Calculated properties

compound & space group & system & functional & remark & result & expt. \\
\hline
MgZn2Te3 & Imm2 & neutral Va_Te center (next to 2 Mg and 2 Zn), supercell of 30 atoms & PBE0@PBE & - & calculated largest energy gap near the Fermi level 3.141 eV; calculated energy of the lowest unoccupied state relative to the highest occupied state 3.141 eV & - \\
RbSn2AsBr2 & P-6m2 & S_Br center, on 1 of 8 sublattice sites & HSE06 & doubtful & calculated largest energy gap near the Fermi level 0.323 eV; net μ_spin per cell 0.500 μ_B; maximum local spin moment 0.044 μ_B & - \\
Sc2Ge2Te5 & P-3m1 & - & LDA & - & calculated largest energy gap near the Fermi level 0.717 eV; calculated energy of the lowest unoccupied state relative to the highest occupied state 0.717 eV & - \\
LaCuOS (lanthanum copper oxysulfide) & P4/nmm & Br_S center, on 1 of 8 sublattice sites & PBEsol & - & calculated largest energy gap near the Fermi level 1.309 eV; calculated energy of the lowest unoccupied state relative to the highest occupied state 0.000 eV & undoped LaCuOS (P4/nmm): band gap = 3.1 eV \\
CdAl2Te4 & I4_1/amd & - & LDA & - & calculated largest energy gap near the Fermi level 0.610 eV; calculated energy of the lowest unoccupied state relative to the highest occupied state 0.610 eV & - \\
ordered Mg0.6Zn0.4O & C2/m & - & PBE0@PBE & - & calculated largest energy gap near the Fermi level 5.440 eV; calculated energy of the lowest unoccupied state relative to the highest occupied state 5.440 eV & - \\
CdZn5S6 & P3m1 & neutral Va_S center (site 1 of 6), supercell of 36 atoms & PBE+D3 & - & calculated largest energy gap near the Fermi level 1.737 eV; calculated energy of the lowest unoccupied state relative to the highest occupied state 1.737 eV & - \\
Mo2S3Te & P3m1 & Nb substituting for Mo (next to 6 S), 1 in 8 & LDA & - & calculated largest energy gap near the Fermi level 0.252 eV; calculated energy of the lowest unoccupied state relative to the highest occupied state 0.000 eV & - \\
BiSbSeTe2 & - & neutral Va_Sb center in a sheet, supercell of 20 atoms & HSE06 & doubtful: the cell, or its vacuum, may be too small for this result & calculated largest energy gap near the Fermi level 0.948 eV; maximum local spin moment 0.058 μ_B & - \\
rutile manganese difluoride & - & - & HSE06 & - & calculated largest energy gap near the Fermi level 4.843 eV; calculated energy of the lowest unoccupied state relative to the highest occupied state 4.843 eV; maximum local spin moment 4.642 μ_B & band gap = 9.0 eV (rutile), ordered moment = 5.04 μB (for Mn, the spin part alone, by magnetic x-ray diffraction) \\
NaCdSb & Pnma & neutral Va_Na center, supercell of 24 atoms & mBJ & - & calculated largest energy gap near the Fermi level 0.765 eV; calculated energy of the lowest unoccupied state relative to the highest occupied state 0.000 eV & - \\
alpha-magnesium dichloride & R-3m & - & PBE+D3(BJ) & - & calculated largest energy gap near the Fermi level 5.589 eV; calculated energy of the lowest unoccupied state relative to the highest occupied state 5.589 eV & band gap = 9.2 eV \\
Pb2HfTiO6 & P4mm & Ga_Pb center, on 1 of 6 sublattice sites & PBE & - & calculated largest energy gap near the Fermi level 1.118 eV; calculated energy of the lowest unoccupied state relative to the highest occupied state 0.658 eV & - \\
wolframite-type zinc tungstate & - & N_O center (3-fold site), x_N = 12.5% & PBE & - & calculated largest energy gap near the Fermi level 1.488 eV; calculated energy of the lowest unoccupied state relative to the highest occupied state 0.444 eV & - \\
willemite-II silicon nitride & - & neutral N_i center, supercell of 28 atoms & B3LYP & doubtful & calculated largest energy gap near the Fermi level 2.469 eV & undoped Si3N4 (amorphous): band gap = 5.0 eV (approximate value) \\
MgZn2O3 & P3m1 & Cu substituting for Zn (site 1 of 4), 1 in 12 & PBEsol0 & doubtful & calculated largest energy gap near the Fermi level 2.982 eV & MgZn2O3 (alloy, P63mc): band gap = 3.99 eV (film, optical transmission) \\
SnSiGe2 & P1 & neutral Si-on-Ge antisite (site 4 of 4), 32-atom cell & r2SCANh & doubtful: the step to a band edge, which was taken from another method's bands, may not hold here & calculated largest energy gap near the Fermi level 0.597 eV; calculated energy of the lowest unoccupied state relative to the highest occupied state 0.597 eV & - \\
ordered Ge1.5Si1.5N4 & P-6 & Ga_Ge center, on 1 of 6 sublattice sites & HSE06 & doubtful: the moment doesn't fit the electron count, so bands are partly filled on this k-mesh & calculated largest energy gap near the Fermi level 3.686 eV; calculated energy of the lowest unoccupied state relative to the highest occupied state 0.000 eV; net μ_spin per cell 0.500 μ_B; maximum local spin moment 0.255 μ_B & - \\
ordered Ge0.1Si0.9 & I-4 & - & GLLB-SC & - & calculated largest energy gap near the Fermi level 1.021 eV; calculated energy of the lowest unoccupied state relative to the highest occupied state 1.021 eV & - \\
ordered Al0.5In0.5N & R-3m & - & PW91 & - & calculated largest energy gap near the Fermi level 2.019 eV; calculated energy of the lowest unoccupied state relative to the highest occupied state 2.019 eV & Al0.5In0.5N (alloy, wurtzite, P63mc): optical gap = 2.56 eV (film, sputtered on sapphire, degenerate n-type 10^20-10^21 cm-3, Burstein-Moss shifted) \\
Sr2HfZrO6 & P4/mbm & neutral Zr_Hf center, supercell of 40 atoms & LAK & - & calculated largest energy gap near the Fermi level 4.448 eV; calculated energy of the lowest unoccupied state relative to the highest occupied state 4.448 eV & - \\
graphite (C) & P63/mmc & neutral H interstitial, 48-atom cell & HSE06 & - & calculated largest energy gap near the Fermi level 0.393 eV; calculated energy of the lowest unoccupied state relative to the highest occupied state 0.393 eV; maximum local spin moment 0.092 μ_B & undoped C (graphite, P63/mmc): band gap = 0.0 eV (0 K) \\
rock-salt PbTe & Fm-3m & Se substituting for Te, 1 in 16 & revTPSS & - & calculated largest energy gap near the Fermi level 0.546 eV; calculated energy of the lowest unoccupied state relative to the highest occupied state 0.546 eV & undoped PbTe (Fm-3m): band gap = 0.29 eV (bulk) \\
Na3CaYSe4 & P-43m & neutral Ca_Na center, supercell of 36 atoms & PBE & - & calculated largest energy gap near the Fermi level 2.443 eV; calculated energy of the lowest unoccupied state relative to the highest occupied state 0.000 eV & - \\